Cs4BiSbCl12 in R3m, rhombohedral by HSE06 → computed min. direct gap 1.11 eV
KNiFeF6 in P4_2/mmc, tetragonal by r2SCAN → computed min. direct gap 1.39 eV
YSc2UO6 in Pmc2_1, orthorhombic by r2SCAN → computed min. direct gap 1.20 eV
Li2S in Pnma by HSE06 → computed min. direct gap 5.15 eV
CsK2CrO4 in I-42m, tetragonal by r2SCAN+U → computed min. direct gap 0.76 eV
AgHgSBr in P3_1, trigonal by r2SCAN+rVV10 → computed min. direct gap 1.67 eV
Li8N2Se in I41md by r2SCAN → computed min. direct gap 2.55 eV
KTaF6 in Fm-3m by r2SCAN0 → computed min. direct gap 10.16 eV, density ρ 2.97 g/cm^3, energy relative to competing phases 8 meV atom⁻¹
Pb(BF4)2 in C2, monoclinic by r2SCAN+rVV10 → computed min. direct gap 6.60 eV
cubic LiZnSb by HSE06 → computed min. direct gap 1.59 eV
rhombohedral BiI3 by HSE06 → computed min. direct gap 3.09 eV; vs lab value: smallest direct gap 1.96 eV (single crystal, spectroscopic ellipsometry)
Rb2PdCl4 in P4/mmm by HSE06 → computed min. direct gap 3.24 eV
RbLu2OF5 in I-4m2, tetragonal by HSE06 → computed min. direct gap 6.67 eV
PbHfF6 in Cmme, orthorhombic by HSE06 → computed min. direct gap 6.64 eV
half-Heusler NbRhSn by HSE06 → computed min. direct gap 1.54 eV
Lu2O2Te in P-3m1, trigonal by HSE06 → computed min. direct gap 1.16 eV
ZnAlSbTe in Pmn2_1, orthorhombic by HSE06 → computed min. direct gap 2.22 eV
Cs2LuInCl6 in Fm-3m, cubic by HSE06 → computed min. direct gap 4.23 eV
TlAgSe in P4/nmm, tetragonal by HSE06 → computed min. direct gap 1.31 eV
Hg2AsCl2 in C2/m, monoclinic by HSE06 → computed min. direct gap 2.53 eV
Zn3In2S6 in P3m1, trigonal by HSE06 → computed min. direct gap 0.80 eV; vs lab value: band gap 2.8 eV (optical absorption)
MgAl2Si2C4 in P-3m1, trigonal by HSE06 → computed min. direct gap 3.79 eV
CuZn2GaSe4 in I-4, tetragonal by r2SCANh → computed min. direct gap 1.61 eV, density ρ 5.42 g/cm^3, energy relative to competing phases 6 meV atom⁻¹
chalcopyrite In0.5Ga0.5P by HSE06 → computed min. direct gap 2.04 eV; vs lab value: In0.5Ga0.5P (alloy, F-43m): band gap 1.98 eV
BaZrF6 in Fm-3m, cubic by HSE06 → computed min. direct gap 9.16 eV
P2H3Br3 in P-1 by r2SCAN+D4 → computed min. direct gap 3.03 eV
Cs2YInF6 in Fm-3m, cubic by HSE06 → computed min. direct gap 5.03 eV
BaLaTiMoO6 in Pc, monoclinic by r2SCAN → computed min. direct gap 0.98 eV
Cs2Ba3Cu2Sb2S10 in C2/m, monoclinic by HSE06 → computed min. direct gap 2.48 eV
Na2CuAuBr6 in Cm, monoclinic by HSE06 → computed min. direct gap 0.36 eV
K3Au3BiSb in R3m by HSE06 → computed min. direct gap 1.48 eV
GeTa2Te4 in Cmce, orthorhombic by r2SCAN → computed min. direct gap 0.37 eV